Calculations on Pb2TiNbO6 in P4/mmm with rev-vdW-DF2 yield a density of states N(E) averaged over approximately EF ± 0.2 eV of 0.242 states/eV per atom.
With PBE, we obtain for W₃GeSi₅ in Cm, no. 8 (remark: doubtful) a density of states N(E) averaged over approximately EF ± 0.2 eV of 0.116 states/eV per atom.
Calculations on SnZrSr₂S₆ in P-3m1, no. 164 with PBEsol yield a theoretical density of 4.022 g/cm³, an average nearest-neighbor distance ⟨dNN⟩ of 2.651 angstrom, a lattice parameter a of 6.735 angstrom, a length of lattice vector c of 6.069 angstrom and a ⟨dNN⟩ (Zr site, 6-fold coordination) of 2.559 angstrom.
Calculations on CdSnS₂ in P4/mmm, no. 123 (in the unit cell of SnGeS₂) with WC yield a density of states N(E) averaged over approximately EF ± 0.2 eV of 0.190 states/eV per atom.
With PET-MAD-S 1.6+D3(BJ) (machine-learned potential), we obtain for trigonal Se in P3₂21, no. 154 (under biaxial strain of -0.8% in the (0001) plane) (remark: doubtful: it relaxed to a cell whose proportions differ from the given one's by over 8%) an E_strained − E_unstrained of 0.141 meV/atom and a mean in-plane normal stress in the tension-positive convention of -0.123 GPa.
Calculations on alpha-quartz SiO2 in P3221 with PET-OMAD-S (machine-learned potential) yield an E − E(P212121) of 0.49 meV/atom.
Calculations on GeSi₅ in Imm2, no. 44 (uniaxial [001] strain of +3%) with PBEsol yield a lowest zone-center optical phonon frequency (negative if imaginary) of 113.2 cm-1.
Calculations on AgAu2 in Immm (-4.5% biaxial strain in the (001) plane) with LDA (remark: without LO-TO splitting) yield a top zone-centre optical mode of 176 cm-1.
Calculations on CoRhRuTa in Pmmm, no. 47 (uniaxial [010] strain of +1.5%) with PET-OMat-S (machine-learned potential) yield a lowest zone-center optical phonon frequency (negative if imaginary) of 121.0 cm-1.
With PET-OMat-S (machine-learned potential), we obtain for Ru₃LaBa₂O₉ in P-3m1, no. 164 a cell volume per atom of 13 Å3/atom.
Calculations on hexagonal CdS with PBE+D3 yield a calculated E_gap of 1.2 eV. In the lab, it shows a band gap of 2.53 eV (hexagonal).
With PBEsol, we obtain for AlAs in P63mc (on the lattice of AlP) (remark: without LO-TO splitting) a top zone-centre optical mode of 409 cm-1. In experiments on unstrained AlAs (zinc blende, F-43m), the highest zone-centre phonon is 363 cm⁻¹ (Raman).
Calculations on Sr2TiPbO6 in Fm-3m with MACE-MPA-0+D3(BJ) (machine-learned potential) yield a ΔHf of -2.6 eV/atom.
Calculations on hexagonal close-packed Ni (under biaxial strain of +3% in the (0001) plane) with PBEsol yield a perpendicular strain ε⊥ along the (0001) normal of -2.290 %.
With PET-MAD-S 1.6 (machine-learned potential), we obtain for ordered Si₀.₅Ge₀.₅ in P3m1, no. 156 a C44 of 41.12 GPa, a Hill-averaged Poisson ratio of 0.241, a Vickers hardness (empirical model) of 7.483 GPa, a polycrystalline longitudinal sound velocity of 6.098 km s⁻¹, a transverse elastic wave velocity in the polycrystal of 3.561 km s⁻¹ and a Debye characteristic temperature from elastic data of 423.5 K.
Calculations on Cs4SeS4 in P-43m with PBEsol+D3(BJ) yield a K0 of 20 GPa.